Pt₆Pd₇Hf₂ (P6₃/mcm) / DFT (r2SCAN) / shear modulus 68 GPa / Young's modulus 185 GPa
CaMgC3 (P21/m) / DFT (r2SCAN) / electronic permittivity by r2SCAN 6.97
TiIrO4 (Cmmm) / SCAN / largest atomic moment 0.26 μB / magnetisation 0.00 T / size of the spin polarisation at Fermi level 0.00 % / lead of parallel spins over the best other order -11 meV per magnetic atom
Cd2Re2O7 (Fd-3m) / r2SCAN+rVV10 / energy of formation -1.59 eV/atom
Sn₂YLuBaSe (Pmmn) / DFT (LDA) / density 7.21 g/cm³ / energy above competing phases 54 meV/atom / states at Fermi level 0.40 per eV per atom
post-perovskite PtCaO₃, (011) surface / r2SCAN+rVV10 / surface energy 1.83 J/m2
Nb₆Ca₅NaO₁₉ (P2₁) / DFT (r2SCAN) / calculated band gap 0.00 eV
SnHf₃O₈ (P1̄) / r2SCAN, of the electrons alone, at long wavelengths / birefringence 0.086 / refractive index 2.120
GaTi₂GeSbTe (P4̄m2) / DFT (r2SCAN) / calculated band gap 0.00 eV
LiYTe2 (R-3m) / DFT (r2SCAN) / bulk modulus 34 GPa
LiNaSiB₃ (P3̄m1) / DFT (r2SCAN) / elongation of the equilibrium shape 1 / flatness of the equilibrium shape 3.67 / share of the equilibrium shape on its main form of face 60 % / mean surface energy of the equilibrium shape 0.61 J/m² / formation energy of a 5 nm particle -0.004 eV per atom / sphericity of the equilibrium shape 0.71
IrGa₂₄B₇N₃₂ (P1) / hybrid DFT (HSE06) / calculated band gap 1.70 eV
CdSc₄HfAs₆O₂₄ (Imm2) / DFT (r2SCAN) / bulk modulus 161 GPa
Mn6VSi11O30 (P1) / r2SCAN+U / volume 9.8 Å³/atom
Lu₄Ba₃O₉ (R32) / hybrid DFT (HSE06) / calculated least direct gap 4.77 eV / density 8.02 g/cm³ / energy above competing phases 10 meV/atom; vs measured: Lu4Ba3O9 (R3): band gap = 5.64 eV (powder, diffuse reflectance)
Ca₃TeSe₂ (P6₃/mmc), (101̄0) surface / r2SCAN+rVV10 / ionization energy 4.54 eV